Simulation summary

| Formula | Symmetry | Case | Theory | Remark | Result | experiment |
|---|---|---|---|---|---|---|
| GaN | - | +1% biaxial strain parallel to (11-20) | PBEsol | - | polarization-averaged long-wavelength refractive index 2.449 | unstrained GaN (P63mc): refractive index = 2.6 (at 400 nm) |
| BaFCl | P-6m2 | - | PBEsol | - | calculated direct band gap 4.802 eV | - |
| Ba4C3F | Pm-3m | - | r2SCAN-L | - | E_f 0.1 eV atom⁻¹ | - |
| ScMoV4 | F-43m | - | r2SCAN | - | a 7.130 Å; ρ 6.316 g/cm^3; avg. NN distance r_NN 2.660 Å | - |
| RuB | P63/mmc | - | r2SCAN | - | longitudinal sound velocity v_l (polycrystalline) 8.194 km/s; aggregate shear-wave velocity V_S 4.907 km/s; Debye temperature Θ_D from the average sound velocity 746.3 K | - |
| KAlSbH | R3m | -1% biaxial strain parallel to (0001) | PBEsol | - | lowest Γ-point phonon frequency excluding acoustic modes (imaginary reported as negative) 87.06 cm^-1; mean high-frequency relative permittivity 7.027; polarization-averaged long-wavelength refractive index 2.651; n_e − n_o -0.683 | - |
| ordered Cs0.5Rb0.5SnBr3 | R32 | - | HSE06 | - | Γ-point frequency of the computational cell's topmost phonon branch 149.8 cm^-1 | - |
| MnGa4 | Im-3m | +2% (111) biaxial strain, out-of-plane dimension fixed | PBEsol | - | DOS within ~0.4 eV of E_F 0.408 states/eV per atom; Γ-point frequency of the computational cell's topmost phonon branch 339.4 cm^-1; largest local magnetic moment (spin contribution) 1.165 μ_B; strain energy per atom 9.852 meV per atom; mean biaxial stress (tension positive) 4.475 GPa | unstrained MnGa4 (cubic PtHg4 type, Im-3m): ordered moment = 0.8 μB (for Mn, 1.5 K, neutron powder diffraction) |
| HfTi2Fe2OsAl6 | Cm | - | MACE-MPA-0 (machine-learned potential) | - | shear modulus (VRH average) 43.56 GPa; Hill-averaged Young's modulus 120.1 GPa; Γ-point frequency of the computational cell's topmost phonon branch 405.4 cm^-1; energy relative to the composition-weighted average of HfTi2Os3Al6 and HfTi2Fe3Al6 in their Imm2 forms -13.09 meV per atom; Poisson's ratio from the Hill-averaged bulk and shear moduli 0.378; longitudinal sound velocity v_l (polycrystalline) 5.628 km/s | - |
| TlLiCa3O4 | Cm | - | LDA | - | hole effective mass (harmonic mean over directions) 1.618 m_0 | - |
| Li2PbGeTe2SSe | Cm | - | PBEsol | - | longitudinal sound velocity v_l (polycrystalline) 2.589 km/s; aggregate shear-wave velocity V_S 1.500 km/s; Debye temperature Θ_D from the average sound velocity 170.3 K | - |
| Al2O3 | R3m | +3% biaxial strain in the (0001) plane, other dimensions held | PBEsol | - | strain energy per atom 28.30 meV per atom; mean biaxial stress (tension positive) 15.61 GPa | - |
| In3SbS3 | Cm | - | LDA | - | volume 29 Å3/atom | - |
| Sc2RuAl | P4/mmm | external pressure of 1.5 GPa | HSE06 | without LO-TO splitting | top zone-centre optical mode 324 cm^-1 | - |
| Ba2AuP | Fm-3m | - | PBEsol+D3 | - | volume 29 Å3/atom | - |
| Mg2LaZn2 | I4/mmm | -1% biaxial strain parallel to (110) | r2SCAN+SOC | - | volume 23 Å3/atom | - |
| NiPdIn4 | P4/mmm | - | MS2 | - | calculated band gap 0.0 eV | - |
| ordered In0.8Al0.2Sb0.8As0.2 | Imm2 | - | r2SCAN | - | volume 32 Å3/atom | - |
| ordered Ta5Mo0.5W0.5 | C2/m | - | EAM (force field) | without LO-TO splitting | top zone-centre optical mode 201 cm^-1 | - |
| TiRhAg2 | I4/mmm | external pressure of 4.5 GPa | HISS | - | calculated band gap 0.0 eV | - |
| cubic Cu3N | - | under uniaxial strain of -1.5% in the [111] direction | PBEsol | - | strain energy per atom 0.590 meV per atom; uniaxial stress (tension positive) -0.732 GPa | - |
| MoAl2Cu | Pmmm | constrained to the MoPt2Cu lattice | HSE06 | - | calculated band gap 0.0 eV | - |
| BaPtWO6 | P312 | - | PET-OMAD-S (machine-learned potential) | - | volume 15 Å3/atom | - |
| ordered InP0.5As0.25Sb0.25 | P3m1 | -1% biaxial strain parallel to (0001) | r2SCAN | - | lowest Γ-point phonon frequency excluding acoustic modes (imaginary reported as negative) 31.34 cm^-1 | - |